Computed values

| Crystal | Space group | Case | Functional | Remark | Result | experiment |
|---|---|---|---|---|---|---|
| Fe2MnNi | P4/mmm | - | MACE-MPA-0 (machine-learned potential) | - | isotropic shear modulus μ (Hill approximation) 93.52 GPa; E$_{VRH}$ 234.2 GPa; c$_{11}$ 306.8 GPa; c$_{12}$ 41.20 GPa; c$_{13}$ 115.4 GPa; c$_{33}$ 263.5 GPa | - |
| ordered As$_2$S$_{1.5}$Se$_{1.5}$ | - | 2D sheet | PBE+D3 | doubtful | electron affinity 4.72 eV | - |
| cubic LaAlO$_3$ | - | -3% [110] uniaxial strain | DFT-PBE | - | average electron effective mass 0.54 m₀ | - |
| zinc-blende InSb | F-43m, no. 216 | biaxially strained by +2% in the (111) plane, cell otherwise fixed | DFT-PBE | - | lowest optical-branch frequency at the BZ center (negative for an imaginary mode) 155.2 cm^-1 | - |
| monoclinic TaW$_2$Mo | P2/m, no. 10 | +2% [010] uniaxial strain, lateral dimensions fixed | WC | - | density of electronic states g(E) within roughly 0.2 eV on either side of the Fermi level 0.386 states/eV per atom; average Fermi velocity 7.601 10⁵ m/s | - |
| hexagonal GaTaC$_2$ | P6$_3$mc, no. 186 | - | PET-OMat-S+D3(BJ) (machine-learned potential) | - | bulk modulus K 159 GPa | - |
| trigonal ScGa$_3$O$_6$ | P-3m1, no. 164 | - | HSEsol | - | computed E$_{gap}$ 4.04 eV | - |
| tetragonal La$_2$IrIn$_8$ | P4/mmm, no. 123 | biaxially strained by +2.4% in the (001) plane | DFT-PBEsol | - | density of electronic states g(E) within roughly 0.4 eV on either side of the Fermi level 0.428 states/eV per atom; elastic strain energy 10.09 meV atom⁻¹; average in-plane stress (tensile positive) 2.838 GPa | - |
| tetragonal Mn$_5$CdSe | P4/mmm, no. 123 | biaxially strained by +1.6% in the (001) plane | DFT-PBEsol | - | net magnetization 0.00 μB per atom | - |
| MoSb2 | Pnnm | - | DFT-PBE | - | density of electronic states g(E) within roughly 0.2 eV on either side of the Fermi level 0.843 states/eV per atom | - |
| R8 Si | R-3 | - | DFT (LDA) | - | total energy with respect to the diamond structure 119.5 meV atom⁻¹ | - |
| Cs2NaSbCl6 double perovskite | Fm-3m, #225 | - | B3LYP | - | computed direct gap E$_g$,dir 4.549 eV | - |
| orthorhombic Na$_3$AgS$_2$ | Ibam, no. 72 | biaxially strained by +0.5% in the (001) plane | RPBE | - | computed E$_{gap}$ 2.21 eV | - |
| rhombohedral GaAlNSb | R3m, no. 160 | - | revTPSS | - | computed E$_{gap}$ 0.00 eV | - |
| rock-salt TaC | Fm-3m | - | PW91 | - | volume per atom 11.3 Å3/atom | volume = 11.04 Å³/atom (diffraction) |
| AlSc4N5 | I4/m | - | DFT-PBEsol | - | computed direct gap E$_g$,dir 1.053 eV | - |
| rhombohedral Y$_2$Pt$_2$BiSb | R3m, no. 160 | - | DFT-PBEsol | - | volume per atom 23.8 Å3/atom | - |
| trigonal Al$_6$PAs$_5$ | P3m1, no. 156 | - | DFT-PBE | - | D$_{calc}$ 3.403 g/cm³; average nearest-neighbor distance 2.454 Å; unit-cell edge length a 4.017 Å; c-axis lattice parameter 19.81 Å; average distance from the Al site to its 4 nearest neighbors 2.466 Å | - |
| CuO | F-43m | - | DFT-PBE | - | density of electronic states g(E) within roughly 0.2 eV on either side of the Fermi level 1.210 states/eV per atom; average Fermi velocity 2.717 10⁵ m/s; isotropic shear modulus μ (Hill approximation) 14.63 GPa; E$_{VRH}$ 42.36 GPa; E − E(P42/mmc) 141.8 meV atom⁻¹ | CuO (C2/c): shear modulus = 47 GPa (polycrystal, measured elastic data extrapolated to full density), Young's modulus = 125 GPa (polycrystal, measured elastic data extrapolated to full density) |
| CoHfO3 | R-3 | - | DFT-HSE06 | - | max. atomic spin moment m$_s$ 2.633 Bohr magnetons | - |
| monoclinic Pb$_3$Zr$_2$TiO$_9$ | Pm, no. 6 | - | DFT-PBEsol | - | average electron effective mass 0.33 m₀ | - |
| orthorhombic SnAl$_2$ | Immm, no. 71 | biaxially strained by +0.8% in the (010) plane | DFT-PBE | - | volume per atom 21.0 Å3/atom | - |
| rhombohedral GeBi$_2$Te$_4$ | R-3m, no. 166 | biaxially strained by -3% in the (0001) plane | GFN1-xTB (tight binding) | - | elastic strain energy 10.00 meV atom⁻¹; average in-plane stress (tensile positive) -1.919 GPa | - |
| rhombohedral Mg$_2$ZrGeO$_6$ | R3, no. 146 | - | SevenNet-l3i5 (machine-learned potential) | - | bulk modulus K 142 GPa | - |
| orthorhombic ordered Cd$_{0.5}$Zn$_{0.5}$Hf$_2$O$_5$ | Amm2, no. 38 | - | MACE-MPA-0 (machine-learned potential) | without LO-TO splitting | top zone-centre optical mode 654 cm^-1 | - |
| cubic TiO$_2$ | Fm-3m, no. 225 | - | DFT-PBE | - | isotropic shear modulus μ (Hill approximation) 63.04 GPa; E$_{VRH}$ 174.6 GPa; c$_{11}$ 599.7 GPa; c$_{12}$ 77.90 GPa; c$_{44}$ 9.76 GPa | TiO2 (phase not stated): Young's modulus = 284.2 GPa (ceramic, pore-free); TiO2 (tetragonal): shear modulus = 113 GPa (polycrystal, 293 K) |
| Pb2SiN4 | Cc | - | SevenNet-0 (machine-learned potential) | - | volume per atom 14.2 Å3/atom | - |
| hexagonal GaN | P-6m2, no. 187 | - | DFT-PBE | - | D$_{calc}$ 6.711 g/cm³; average nearest-neighbor distance 2.185 Å; unit-cell edge length a 2.984 Å; c-axis lattice parameter 2.686 Å; min. NN distance for Ga 2.185 Å | GaN (P63mc): density = 6.1 g/cm³ (298 K) |
| tetragonal AgCuAl$_2$ | P4mm, no. 99 | +1.5% [100] uniaxial strain | DFT-PBE | - | density of electronic states g(E) within roughly 0.2 eV on either side of the Fermi level 0.364 states/eV per atom | - |
| tetragonal Hf$_2$Au | I4/mmm, no. 139 | lattice fixed to that of Hf$_2$Cu | DFT-PBEsol | without LO-TO splitting | top zone-centre optical mode 193 cm^-1 | - |
| In$_2$PBr | - | 2D sheet | PBE+D3(BJ) | - | electron affinity 5.28 eV | - |
| orthorhombic Pt$_{10}$AuAlP$_2$ | Pmmm, no. 47 | biaxially strained by +2.25% in the (001) plane | MACE-MPA-0 (machine-learned potential) | - | volume per atom 15.7 Å3/atom | - |